ordered Sn0.25Ge0.75S [Pm, #6] / TASK / calculated largest energy gap near the Fermi level: 1.467 eV / calculated E_gap (HOMO-LUMO): 1.467 eV; vs experimental value: Sn0.25Ge0.75S (Pnma): band gap = 1.4 eV (nanostructure, diffuse reflectance)
ordered In0.2Al0.8Sb [Cm, #8], sulfur replacing antimony (site 5 of 5), substitution level 1/15 / DFT (r2SCAN) / unit cell dimension a: 7.606 Å / cell parameter along the b axis: 4.387 Å / c-axis length: 18.27 Å / average bond length at the dopant site (4 nearest neighbors): 2.589 Å / ΔV_atom/V_atom: -1.298 %
Sn3Se2Te [P-3m1, #164], (11-20) surface plane, slab thickness = 4.4 Å / revTPSS / calculated energy band gap: 1.16 eV
BiSbTe [P3m1, #156] / DFT (PBEsol) / unit cell dimension a: 4.380 Å / c-axis length: 17.55 Å / mass density: 7.831 g/cm^3 / mean NN distance: 3.034 Å / shortest nearest-neighbor distance: 2.989 Å
Bi2Sb2S3Te3 [Cm, #8], free-standing 2D crystal, 1 monolayer / PET-OMat-S+D3(BJ) (machine-learned potential) / energy of cleavage: 0.34 J/m2
NbMoS4 [Cm], sheet, 1 layer / DFT (PBE) / calculated energy band gap: 0.00 eV
ordered Sn0.75Si0.25O2 [P2, #3] / rigid-ion Morse (force field) / mean atomic volume: 10.9 Å3/atom
CdHgBe2S4 [P3m1] / HSE06@PBE / calculated energy band gap: 1.90 eV
InAlP2 [P-4m2], neutral P vacancy (next to 4 Al), 32-atom cell / DFT (r2SCAN) / average outward displacement of the defect's nearest neighbors: -0.120 Å / largest displacement magnitude among host-lattice atoms: 0.148 Å
ordered Si2.5Ge0.5C2 [Cm, #8], boron replacing silicon (site 3 of 5), substitution level 1/15 / r2SCAN+D3(BJ) / density of states within about 0.4 eV of the Fermi energy: 0.054 states/eV per atom
WS2 [P63/mmc, #194], free-standing 2D crystal, 4 monolayers / HSE06@PBE / ionisation energy: 5.27 eV; vs experimental value: WS2 (R3m): ionisation energy = 5.74 eV (film, 1 layer)
HfSnS2Se2 [Pm, #6], neutral selenium on the sulfur site (next to 1 Hf and 2 Sn), 24-atom supercell, referenced to the pure elements / DFT (PBE) (remark: doubtful: it includes the strain energy of another functional's geometry) / defect formation enthalpy ΔHf: 0.21 eV